| compound | space group | system | experimental value | functional | remark | result |
|---|---|---|---|---|---|---|
| LiOsAs2O6 | #146 | - | - | TASK | - | largest spin moment on one atom 2.272 μB |
| Hf2Mo2TiO10 | R3m | - | - | PBEsol | doubtful: two programs disagree under PBEsol | largest spin moment on one atom 1.731 μB |
| Mn3FeSn2F12 | #5 | - | - | r2SCAN | - | largest spin moment on one atom 4.395 μB |
| LiNi2Ga3O8 | #8 | - | - | PBE+U | - | largest spin moment on one atom 1.810 μB |
| Heusler MnCo2Si | - | +2% equibiaxial strain in (111), other strain components zero | unstrained MnCo2Si (L21, Fm-3m): ordered moment = 3.6 μB (for Mn) | LDA | - | largest spin moment on one atom 2.889 μB; energy relative to the unstrained cell 15.54 meV/atom; mean in-plane stress, positive in tension 11.38 GPa |
| HCoOCl | #186 | parallel spins | - | LDA | - | largest spin moment on one atom 2.607 μB |
| double perovskite Sr2CrNbO6 | - | spin-polarized, FM | - | LDA+U | - | largest spin moment on one atom 2.749 μB |
| RbLi6VO6 | #166 | - | - | r2SCAN | - | largest spin moment on one atom 0.000 μB |
| Co2Pt | #12 | parallel spins | - | r2SCAN | - | largest spin moment on one atom 2.054 μB |
| trirutile-type nickel tantalate | - | - | ordered moment = 1.6 μB (for Ni, 1.5 K, neutron powder diffraction) | PBEsol+SOC | - | largest spin moment on one atom 1.542 μB; largest orbital moment on one atom, in size 0.150 μB |
| C20H16Br4FeS8Se8 | #2 | - | - | HSE06+D3(BJ) | - | largest spin moment on one atom 4.001 μB |
| Co2PdSiO4 | #42 | -1.5% (001) biaxial strain | - | LDA+U | - | largest spin moment on one atom 2.590 μB |